Simulation summary

* GeSi3 (space group R3m), +4.5% biaxial strain in the (0001) plane: PBE unit-cell edge length a 4.096 Å, lattice parameter c 18.89 Å, mass density 2.847 g/cm3, mean NN distance 2.405 Å, shortest center-to-vertex distance in the Si coordination polyhedron 2.370 Å, maximum distance from Si to its first-shell neighbors 2.487 Å
* Na2NbO6Ta (space group R3, no. 146), +2% biaxial strain parallel to (0001): PBEsol unit-cell edge length a 5.602 Å, lattice parameter c 13.48 Å, mass density 5.652 g/cm3, mean NN distance 2.046 Å, shortest center-to-vertex distance in the Ta coordination polyhedron 1.932 Å, ε_zz (z normal to the (0001) plane) -1.242 %
* Ni6Si2Y3 (space group Im-3m, no. 229), ε_[111] = -1.2%, uniaxial: PBE unit-cell edge length a 8.770 Å, mass density 6.648 g/cm3, mean NN distance 2.506 Å, shortest center-to-vertex distance in the Si coordination polyhedron 2.391 Å, maximum distance from Si to its first-shell neighbors 2.416 Å
* AgLiNi2O4 (space group P63/mmc, no. 194): PBE+U unit-cell edge length a 2.991 Å, lattice parameter c 23.44 Å
* W3MoIr2Cu2 (space group Pm), -3% biaxial strain in the (010) plane: r2SCAN unit-cell edge length a 5.194 Å, b lattice parameter 4.538 Å, lattice parameter c 5.341 Å, mass density 17.39 g/cm3, mean NN distance 2.585 Å, shortest center-to-vertex distance in the Cu coordination polyhedron 2.596 Å
* STeW, free-standing 2D crystal: PBEsol unit-cell edge length a 3.315 Å, b lattice parameter 5.666 Å, mean NN distance 2.495 Å, geometric thickness (center to center of the outermost atoms) 3.885 Å
* β-disilver telluride: r2SCAN unit-cell edge length a 7.992 Å, b lattice parameter 4.499 Å, lattice parameter c 9.056 Å, mass density 8.245 g/cm3, mean NN distance 2.865 Å, conventional unit-cell parameter β 121.9 deg [measured: a = 8.162, b = 4.467, c = 8.973 Å (monoclinic beta phase, P21/c setting, on the paper's own axes), density 8.4 g/cm³ (hessite, monoclinic, specific gravity of mineral)]
* cubic caesium lead bromide: PBE unit-cell edge length a 6.010 Å, mass density 4.436 g/cm3, mean NN distance 3.254 Å [measured: a = 5.874 Å (cubic perovskite); CsPbBr3 (orthorhombic, Pnma): density 4.86 g/cm³]
* Ge3Si (space group P63mc, no. 186): PBEsol unit-cell edge length a 3.966 Å, lattice parameter c 13.01 Å, mass density 4.610 g/cm3, mean NN distance 2.426 Å, shortest center-to-vertex distance in the Si coordination polyhedron 2.420 Å, maximum distance from Si to its first-shell neighbors 2.422 Å
* CrN (space group I4/mmm), -4.5% biaxial strain in the (001) plane: PBEsol unit-cell edge length a 2.754 Å, lattice parameter c 4.131 Å, mass density 6.995 g/cm3, mean NN distance 1.948 Å, shortest center-to-vertex distance in the Cr coordination polyhedron 1.948 Å, maximum distance from Cr to its first-shell neighbors 2.065 Å [measured: unstrained CrN (NaCl type, Fm-3m): density 6.1 g/cm³ (X-ray density, X-ray powder diffraction)]
* Hf3ZrN4 (space group I4/mmm), +2.4% biaxial strain in the (110) plane: PBE unit-cell edge length a 4.576 Å, lattice parameter c 9.325 Å, mass density 11.62 g/cm3, mean NN distance 2.288 Å, shortest center-to-vertex distance in the N coordination polyhedron 2.288 Å, maximum distance from N to its first-shell neighbors 2.369 Å
* Ba3ZrTi2O9 (space group Pmm2), at 1.5 GPa: r2SCAN unit-cell edge length a 4.067 Å, b lattice parameter 12.07 Å, lattice parameter c 4.138 Å, mass density 6.074 g/cm3, mean NN distance 2.122 Å, shortest center-to-vertex distance in the Ba coordination polyhedron 2.796 Å